First-principles data

- TaBiV2O10 (#6), at 6 GPa: PBE lattice parameter a 3.905 Å, b 3.783 Å, lattice parameter c 12.70 Å, density 5.771 g cm⁻³, mean NN distance 1.825 Å, shortest Bi–neighbor distance in the first coordination shell 2.026 Å
- ordered CaSe0.5Te0.5 (#166), biaxial ε∥ = -1%, (10-10) plane: PBE lattice parameter c 21.27 Å, density 4.084 g cm⁻³, mean NN distance 3.039 Å, shortest Ca–neighbor distance in the first coordination shell 3.004 Å, longest Ca–neighbour distance in the first coordination sphere 3.154 Å, out-of-plane strain normal to (10-10) 0.693 %
- SiGe (P-6m2), -1.5% biaxial strain in the (10-10) plane, other dimensions held: HSE06@PBE computed band gap Eg 0.73 eV [experiment: Si0.5Ge0.5 (alloy, amorphous): optical gap 1.43 eV (film, hydrogenated a-Si,Ge:H, about 50 at.% Ge, magnetron sputtered, Tauc plot)]
- In2GaAlP4 (P1), P1 order with 58% unlike pairs: PBEsol density 4.117 g cm⁻³, mean NN distance 2.405 Å, lattice parameter a 7.685 Å, b 7.697 Å, lattice parameter c 7.987 Å
- ordered Sn0.5Ge0.5 (#12), biaxial ε∥ = +3%, (010) plane: PBE mean atomic volume 24.2 Å³/atom
- TaVSe5 (#65): LDA electronic DOS in a window of about ±0.4 eV centered on the Fermi energy 0.706 states/eV per atom
- ordered W0.5Mo0.5S0.25Se1.75 (#156), biaxial ε∥ = -0.8%, (0001) plane: PBE+D3(BJ) out-of-plane strain normal to (0001) 0.316 %
- ordered K0.5Li0.5NbO3 (#146): SevenNet-0 (machine-learned potential) enthalpy of formation -2.45 eV per atom
- CuAl (P-6m2), -2.25% uniaxial strain along [0001], other dimensions held: PET-OMAD-S (machine-learned potential) (remark: without LO-TO splitting) top zone-centre optical mode 329 cm^-1
- PdNi3Si4 (Pm), +2.4% uniaxial strain along [001]: GFN1-xTB (tight binding) (remark: doubtful: it relaxed to a cell whose proportions differ from the given one's by over 8%) E(ε) − E(0) 1.586 meV per atom, uniaxial stress σ (positive in tension) 1.379 GPa
- ScAlO3 (#161): PBE (remark: doubtful: it includes the strain energy of another functional's geometry) enthalpy of formation -3.21 eV per atom
- Sb, nanosheet: PBEsol lattice parameter a 4.338 Å, b 4.660 Å, mean NN distance 2.826 Å, geometric thickness (center to center of the outermost atoms) 2.802 Å
- ordered In0.25Ga0.75As0.5Sb0.5 (#156), biaxial ε∥ = +2.4%, (0001) plane: PBE out-of-plane strain normal to (0001) -0.902 %
- γ-Si3N4 (#227): PBEsol (remark: without LO-TO splitting) top zone-centre optical mode 953 cm^-1 [experiment: Si3N4 (P63/m): highest zone-centre phonon 1047 cm⁻¹ (Raman)]
- TaN (#189): PBE electronic DOS in a window of about ±0.2 eV centered on the Fermi energy 0.099 states/eV per atom, isotropically averaged Drude plasma energy 3.195 eV, ab-plane unscreened plasma frequency 3.193 eV, ħω_p,c 3.197 eV, bulk resistivity × MFP, directional mean 34.96 10⁻¹⁶ Ω m², in-plane ρλ product 33.79 10⁻¹⁶ Ω m²
- ScBi2TiO6 (#146): PBEsol (remark: doubtful: it includes the strain energy of another functional's geometry) enthalpy of formation -2.28 eV per atom
- MnCoNi6 (#166): MACE-MPA-0 (machine-learned potential) mean atomic volume 11.2 Å³/atom
- ordered PbS0.2Te0.8 (#139), biaxial ε∥ = +2%, (001) plane: GFN1-xTB (tight binding) mean atomic volume 29.9 Å³/atom
- Ru4GeC3 (#160): PET-MAD-S 1.6 (machine-learned potential) (remark: doubtful: it relaxed to a cell whose proportions differ from the given one's by over 8%) arithmetic mean of the Voigt and Reuss shear moduli 17.83 GPa, isotropic Young's modulus in the Voigt–Reuss–Hill (VRH) scheme 51.64 GPa, polycrystalline Poisson's ratio ν (Hill average) 0.448, longitudinal wave speed cL in a polycrystal 4.817 km s⁻¹, speed of sound (shear waves, polycrystal) 1.479 km s⁻¹, Debye temperature (elastic) 213.0 K
- CoNbS4, nanosheet: PBE mean NN distance 2.333 Å, geometric thickness (center to center of the outermost atoms) 3.080 Å, lattice parameter a 3.359 Å, b 5.390 Å, mean distance d_avg of the 6 nearest atoms from the Co site 2.316 Å
- HfSn3O8 (#21): PBEsol average electron effective mass 0.32 m₀
- α-PbO2-type GeO2: PBE enthalpy of formation -1.55 eV per atom [experiment: GeO2 (phase not stated): formation enthalpy -580 kJ/mol, or -2.004 eV/atom (298 K)]
- Nb2WO6 (#136): PBEsol electronic DOS in a window of about ±0.4 eV centered on the Fermi energy 0.445 states/eV per atom
- ErMnGe3 (#194): PBE enthalpy of formation -0.32 eV per atom
- SnGeSi (#44), +3% uniaxial deformation along [100]: PBE E(ε) − E(0) 5.281 meV per atom, uniaxial stress σ (positive in tension) 2.248 GPa
- AgInCl4 (#12), biaxial ε∥ = -1.5%, (100) plane: PBE+D3(BJ) lowest Γ-point phonon frequency excluding acoustic modes (imaginary reported as negative) 35.88 cm^-1, average high-frequency dielectric constant 3.633, long-wavelength refractive index n∞ averaged over polarisation directions 1.906
- SnPtS4 (#10), at 2 GPa: optB88-vdW computed band gap Eg 0.41 eV
- Ti2NbN3 (#164): PET-OMat-S (machine-learned potential) compression modulus 271 GPa
- Sc3InN4 (C2/m), C2/m order with 38% unlike pairs: AM05 (remark: doubtful: it includes the strain energy of another functional's geometry) total energy minus that of the C2/m configuration in which 46% of pairs are unlike -1.224 meV per atom
- HfTi2TaO8 (#44): r2SCAN electronic DOS in a window of about ±0.4 eV centered on the Fermi energy 0.280 states/eV per atom, spin polarisation in the vicinity of the Fermi level 75.36 %, largest local spin magnetic moment μ_spin 0.518 μB
- HfWC2 (#25): PBEsol electronic DOS in a window of about ±0.2 eV centered on the Fermi energy 0.732 states/eV per atom, avg. Fermi velocity vF 3.026 10⁵ m/s
- Pb2TiSnO6 (#123): PBEsol mean atomic volume 12.8 Å³/atom